Calculated properties

We ran r²SCAN on monoclinic FeZnPBr (space group Pm, no. 6) and found that its density of states within about 0.4 eV of the Fermi level is 0.401 states/eV per atom and its largest spin moment on one atom is 3.050 μB.
When tetragonal Ca2TiSbO6 (space group P4/mmm, no. 123) is calculated with GGA-PBE, the density is 4.436 g/cm³, the mean distance to the nearest neighbour is 2.116 Å, the lattice constant a is 4.013 Å, the lattice constant c is 8.038 Å and the mean distance from the Sb site to its 6 nearest neighbours is 2.032 Å.
When trigonal YInGa2O6 (space group P-3m1, no. 164) is calculated with MACE-MPA-0 (machine-learned potential) (remark: without LO-TO splitting), the highest zone-center phonon is 671 cm⁻¹.
We ran GGA-PBEsol on tetragonal Cs2BaSnI6 (space group P4/m, no. 83) ((001)-plane biaxial strain: -1%) and found that its calculated band gap is 1.47 eV.
When WMo3S8 (space group Pmm2) (+1% biaxial strain in the (010) plane) is calculated with GFN1-xTB (tight binding) (remark: doubtful: it relaxed to a cell whose proportions differ from the given one's by over 8%), the hole mass (harmonic mean over directions) is 0.898 m_e, the energy relative to the unstrained cell is 2.161 meV/atom and the mean in-plane stress, positive in tension is 1.934 GPa.
Measurements on unstrained InN (P63mc) find a band gap of 0.7 eV (photoluminescence). When rock salt InN ((001)-plane biaxial strain: -0.75%) is calculated with GGA-PBE, the calculated band gap is 0.00 eV.
When tetragonal PbHfO3 (space group I4/m, no. 87) is calculated with GGA-PBE, the electron effective mass is 0.41 electron masses.
We ran SevenNet-l3i5 (machine-learned potential) on cubic Ca4Te3Se (space group Pm-3m, no. 221) and found that its formation energy is -1.72 eV per atom.